Calculated properties

crystal  space group  system  measured  functional  cell volume per atom [Å³/atom]
Zr4FeNiSb2  No. 6  -  -  r2SCAN  20
C2H12B2N2  P21/c  at 2 GPa  C2H12B2N2 (P21/c) at ambient pressure: volume = 7.55 Å³/atom (100 K, diffraction)  r2SCAN+D3(BJ)  6
Fe6Cu3PdNi2  No. 123  -1.5% biaxial strain parallel to (001)  -  PBEsol  11
2H-WTe2  P63/mmc  +0.75% uniaxial strain along [11-20]  -  rev-vdW-DF2  26
MgMnSe2  No. 115  +1% biaxial strain parallel to (001)  -  PBEsol  25
BaCuTe2  No. 129  +0.5% biaxial strain parallel to (001)  -  PET-MAD-S 1.6 (machine-learned potential)  31
L12 FePd3  -  -  -  r2SCAN-L  15
TaTiRu2  No. 123  -  -  PBEsol  15